Calculated properties

r2SCAN+rVV10 predicts that lanthanum metaborate (R-3c, rhombohedral) has a formation energy per atom of -2.91 eV/atom.
HSE06+D3 gives arsenic triselenide (P21/c, monoclinic) a calculated VBM–CBM gap of 1.69 eV. As measured, As2Se3 (P21/c) has a band gap of 1.85 eV.
PET-MAD, on structures that it relaxed and DFT didn't gives Rh6InAl4Sn (001) (Pmmm, orthorhombic) (remark: on (001), next to Rh) a dissociative adsorption energy of H2 with fragments on neighboring sites, relaxed and evaluated with a machine-learned potential of 0.06 eV.
DFT-r2SCAN gives Nb35WN18 (11-1) (Cm, monoclinic) a γ_surf of 2.78 J/m².
DFT-r2SCAN gives YMgB5O10 (P21/c) an atomic volume of 8.9 Å³ per atom.
DFT-r2SCAN gives Ba3SrSn2RuO10 (010) (Cmmm, orthorhombic) (remark: on (010), with the saddle 0.97 eV below the gas) an activation barrier Ea for dissociative adsorption of H2O(g) calculated with the r2SCAN functional of 0.00 eV.
r2SCAN+U predicts that Mn5O8 (P4332, cubic) has a largest local moment of 3.96 μB, a net magnetization of 0.73 T and an E(lowest non-FM order) − E(FM) of -4 meV per magnetic atom. Experiment gives Mn5O8 (C2/m) an ordered moment of 2.4 μB (for Mn, 9 K, neutron powder diffraction).
r2SCAN+rVV10 predicts that Ba2Ir9Al9 (P4/nmm, tetragonal) has a Wulff-shape surface energy Σγ_hkl A_hkl/ΣA_hkl of 0.74 J/m², a relative area of the most exposed facet family in the Wulff construction of 76 %, an ECS flatness of 5.84, an elongation of the equilibrium morphology of 1, a sphericity of the equilibrium crystal shape of 0.57 and an E_form (5 nm NP) of -0.723 eV/atom.